First-principles data

Tl3CrSb2Se6 in C2/m; r2SCAN+SOC; anisotropy energy E<sub>ani</sub>: 0.0015 meV per magnetic atom
Ti<sub>6</sub>CrFe<sub>5</sub> in Immm, No. 71; r2SCAN+SOC; m<sub>orb</sub>(Cr) for M ∥ c: -0.013 μ_B; orbital magnetic moment of chromium with spins along the b axis: -0.013 μ_B
Ba<sub>3</sub>MoN<sub>4</sub> in Pbca, No. 61, neutral Va<sub>Mo</sub> center, Mo-rich growth conditions; r²SCAN; unrelaxed formation energy E<sub>f</sub>: 13.67 eV
CaCo<sub>2</sub>As<sub>2</sub> in I4/mmm, No. 139; r2SCAN+SOC; local orbital moment on Co for spin quantisation along the a axis: 0.028 μ_B
MgTa<sub>2</sub>Ir<sub>2</sub> in P4/mbm, No. 127, Mössbauer hyperfine parameters of 193Ir; r²SCAN; nuclear quadrupole splitting of Ir: -1.44 mm/s; zz component of the Ir electric-field-gradient tensor in its principal axis system: -8.76 ×10²¹ V/m²; η of the EFG at Ir: 0.65
MoPd<sub>2</sub>Pt in I4/mmm, No. 139; r²SCAN; zz component of the Pt electric-field-gradient tensor in its principal axis system: -9.81 ×10²¹ V/m²; η of the EFG at Pt: 0.00
Ba<sub>2</sub>Ag<sub>2</sub>ZnO<sub>2</sub>Se<sub>2</sub> in Cmce, No. 64; HSE06+SOC; intrinsic electrical conductivity divided by the relaxation time at 900 K: 3.1e-05 ×10¹⁸ per Ω m s
KOsOF<sub>4</sub> in C2/m, No. 12; r²SCAN; zz component of the Os electric-field-gradient tensor in its principal axis system: -34.7 ×10²¹ V/m²; η of the EFG at Os: 0.28
CuScS2 in P3m1; GW (G0W0@r2SCAN); calculated VBM–CBM gap: 2.01 eV [experiment: band gap 2.05 eV (powder, diffuse reflection spectroscopy)]
ordered Ga<sub>0.25</sub>Al<sub>0.75</sub>N in Pm, No. 6; r²SCAN (remark: signs depend on the cell's orientation); electro-optic coefficient r<sub>33</sub>: -0.11 pm/V
Sr<sub>2</sub>MgIrO<sub>6</sub> in I4/m, No. 87; r²SCAN; Ir-site μ<sub>spin</sub> magnitude (incl. SOC): 1.04 μ_B; O-site μ<sub>spin</sub> magnitude (incl. SOC): 0.15 μ_B
Sb2Te5 in C2/m, electrons; HSE06+SOC; Seebeck coefficient S at T = 600 K and doping concentration 1e+21 cm⁻³: -67 μV/K
Ti<sub>2</sub>AlC on an In<sub>2</sub>AsP(001) substrate; r2SCAN with HSE06 band edges (remark: this method failed a lab check: a barrier's change between two contacts on one III–V crystal; this method failed a lab check: a barrier's change between two nitrides or other such compounds on Si or Ge); φ<sub>Bn</sub>: -0.25 eV
Si, Va<sub>Si</sub> center; HSE06 (remark: In silicon the first supercell misses the pairing of the vacancy's bonds. The larger one starts from its structures, and may miss that too, so +1 can come out stable, which it isn't); (0/−1) acceptor level above the valence band: 0.79 eV; (0/−1) acceptor level below the conduction band: 0.36 eV
Sc6PtSb2 in P-62m; r²SCAN; zz component of the Pt electric-field-gradient tensor in its principal axis system: 25.5 ×10²¹ V/m²; η of the EFG at Pt: 0.00; magnitude of the Sb quadrupole coupling constant: 7.00 MHz; Sb NQR frequency ν<sub>NQR</sub> (highest line): 2.10 MHz
zircon-type ZrSiO<sub>4</sub>, F<sub>O</sub>–F<sub>O</sub> pair; r²SCAN (remark: F_O–F_O(0) is lower with its parts further apart; the host may rearrange around F_O–F_O(0)); (+2/0) transition level above the valence band: 4.10 eV